Ti2LaKO6 (Pmm2) was studied in PBEsol, where its enthalpy of formation equals -3.19 eV per atom.
When WN (δ, WC-type, P-6m2) is measured, the formation enthalpy is -24.5 kJ/mol, or -0.127 eV/atom (298 K). Within r²SCAN, WN (P63/mmc) is found to have an enthalpy of formation of -0.28 eV per atom.
Within PET-OMat-S (machine-learned potential), Co3SiGe (P-6m2) (3 + 3 superlattice) is found to have an enthalpy of formation of -0.19 eV per atom.
TiTa3 (Cmmm) was studied in PBE, where its enthalpy of formation equals 0.04 eV per atom.
SnTiHf2C2O2 (Pm) (1 + 1 superlattice) was studied in PBEsol, where its enthalpy of formation equals -1.33 eV per atom.
Within PBE, Ni2FeMn (I4/mmm) is found to have an enthalpy of formation of 0.00 eV per atom.
PtCs2C2 (P-3m1) was studied in PBE, where its enthalpy of formation equals -0.14 eV per atom.
PdNiPt2Ge2Si2 (Pm) (1 + 1 superlattice) was studied in AM05 (remark: doubtful: it includes the strain energy of another functional's geometry), where its enthalpy of formation equals -0.56 eV per atom.
Within r2SCAN+rVV10, VGeSe4 (P-3m1) (1 + 1 superlattice) (remark: doubtful: it includes the strain energy of another functional's geometry) is found to have an enthalpy of formation of -0.48 eV per atom.
ordered Sn0.5Ge0.5Se0.5Te0.5 (Pmc2_1) was studied in rev-vdW-DF2, where its enthalpy of formation equals -0.22 eV per atom.
Experiment gives Mo3Si (Pm-3n) a formation enthalpy of -125 kJ/mol (give or take 0.016, at 298 K, by combustion calorimetry). Cr3Si-type trimolybdenum silicide was studied in PBEsol (remark: doubtful: it includes the strain energy of another functional's geometry), where its enthalpy of formation equals -0.37 eV per atom.
Mg2TeSe (P4/mmm) (1 + 1 superlattice) was studied in PBEsol, where its enthalpy of formation equals -1.04 eV per atom.
Within r²SCAN, LaLu2AlO6 (R3) is found to have an enthalpy of formation of -3.57 eV per atom.
NbSSe (R3m) was studied in rev-vdW-DF2, where its enthalpy of formation equals -1.08 eV per atom.
PtPdTe2Se2 (Pm) was studied in PBE+D3(BJ), where its enthalpy of formation equals -0.36 eV per atom.
Experiment gives HfCl4 (P2/c) a formation enthalpy of -237 kcal/mol (298 K). hafnium tetrachloride (P2/c) was studied in LDA (remark: doubtful: it includes the strain energy of another functional's geometry), where its enthalpy of formation equals -2.04 eV per atom.